Simulation summary

## BaCu2Ga (R-3m)
DFT-PBEsol results
resistivity at 300 K: 23.6 μΩ cm

## Pt2HfCa (P4/mmm)
DFT-PBEsol results
remark: without LO-TO splitting
top optical phonon: 204 cm⁻¹

## BiIn2SbS2 (Cm), -2% [010] uniaxial strain
HSE06+D3(BJ) results
calculated band gap: 1.27 eV

## tetragonal zircon bismuth orthovanadate
DD-PBE0 results
calculated smallest direct gap: 3.828 eV

## CuRu (P4mm)
DFT-HSE06 results
volume: 12.8 Å³ per atom

## Li2CdSiSe4 (I-4)
DFT-HSE06 results
volume: 24.3 Å³ per atom

## AlGaNbTi (Pmmm), biaxially strained by -1% in the (100) plane
AM05 results
density of states within about 0.2 eV of the Fermi level: 0.571 states/eV per atom
mean Fermi velocity: 4.743 10⁵ m/s

## TiTaWRu3 (P3m1)
DFT-r2SCAN results
energy of formation: -0.27 eV per atom

## Cu2B2STe2Se (C2)
r2SCAN+D3(BJ) results
remark: doubtful: it includes the strain energy of another functional's geometry
energy of mixing from Cu2B2SSe3 and Cu2B2STe3 in the C2 structure: 20.36 meV/atom

## SrCs2F4 (I4/mmm), (001) plane strained biaxially by +1%, remaining dimensions unchanged
DFT-PBEsol results
mean electronic relative permittivity: 2.263
long-wavelength refractive index (mean over directions): 1.504
birefringence (extraordinary less ordinary index): 0.020

## Hf3Sr2O8 (C2/m)
DFT-r2SCAN results
static permittivity: 14.2

## orthorhombic silicon(IV) selenide
rev-vdW-DF2 results
remark: doubtful: two programs disagree under rev-vdW-DF2
calculated smallest direct gap: 1.660 eV

## GaB2N2P (I-4m2)
PET-OMat-S (machine-learned potential) results
shear modulus (Hill average): 151.5 GPa
Young's modulus (Hill average): 360.0 GPa
elastic constant C11: 404.0 GPa
elastic constant C12: 36.45 GPa
elastic constant C13: 116.0 GPa
elastic constant C33: 390.2 GPa

## AgBSe2 (C2/m)
DFT (LDA) results
calculated band gap: 0.00 eV

## CdMg3SeTe3 (R3m), at 2 GPa
DFT-r2SCAN results
static permittivity: 7.7

## Y2CuZnAs2O2 (P-4m2), +0.8% biaxial strain in the (110) plane
DFT-r2SCAN results
volume: 17.0 Å³ per atom

## AuLi2NaI4 (I-42m)
DFT-HSE06 results
calculated smallest direct gap: 3.481 eV

## ScCsS2 (P63/mmc), -4.5% [1-100] uniaxial strain
HISS results
lowest optical phonon at the zone centre (negative if imaginary): 48.64 cm⁻¹

## Ga3V2Ti (Cmmm), +2.4% [010] uniaxial strain
DFT-PBEsol results
density of states within about 0.2 eV of the Fermi level: 0.534 states/eV per atom
energy relative to the unstrained cell: 2.387 meV/atom
uniaxial stress, positive in tension: 2.449 GPa

## RhAg2O2F (P-3m1)
r2SCAN+D3(BJ) results
mean electron mass: 1.30 electron masses

## SnGe3C2 (Cm), at 2 gigapascals
DFT-HSE06 results
calculated band gap: 0.00 eV

## Al2In3PSb4 (R3m), biaxially strained by +2% in the (0001) plane
DFT-PBEsol results
energy relative to the unstrained cell: 7.613 meV/atom
mean in-plane stress, positive in tension: 1.945 GPa

## AgZrMg (P4/nmm)
AM05 results
density of states within about 0.2 eV of the Fermi level: 0.381 states/eV per atom

## Sn2Au3AgPd6 (Cm)
MS-PBEl results
energy of formation: -0.35 eV per atom

## Hf3CO2 (Immm), +2% biaxial strain in the (001) plane, other dimensions held
SCAN results
density of states within about 0.2 eV of the Fermi level: 0.303 states/eV per atom

## Na2AgAuF8 (Fmmm)
DFT (LDA) results
hole mass (harmonic mean over directions): 2.477 m_e
shear modulus (Hill average): 24.81 GPa
Young's modulus (Hill average): 64.95 GPa
highest zone-centre vibration of the computed cell: 585.3 cm⁻¹
Poisson's ratio (Hill average): 0.309
longitudinal speed of sound in a polycrystal: 4.003 km/s

## B3 zinc monoxide
PET-OMat-S+D3(BJ) (machine-learned potential) results
volume: 12.1 Å³ per atom
measured: ZnO (P63mc): volume 11.90 Å³/atom (293 K, diffraction)

## TiCrSi3C5 (P3m1), (0001) plane strained biaxially by +1%, remaining dimensions unchanged
CHGNet 0.3.0 (machine-learned potential) results
energy relative to the unstrained cell: 2.650 meV/atom
mean in-plane stress, positive in tension: 3.619 GPa

## Pd3PtW2 (Pmm2)
DFT (LDA) results
density of states within about 0.2 eV of the Fermi level: 0.566 states/eV per atom

## GaAlP2 (Pmm2)
DFT-PBEsol results
energy of formation: -0.49 eV per atom

## Zn2CdMgTeSe3 (Cm)
DFT-r2SCAN results
remark: without LO-TO splitting
top optical phonon: 295 cm⁻¹

## TiAg2Na2Se4 (C222)
DFT-PBEsol results
mean electron mass: 0.49 electron masses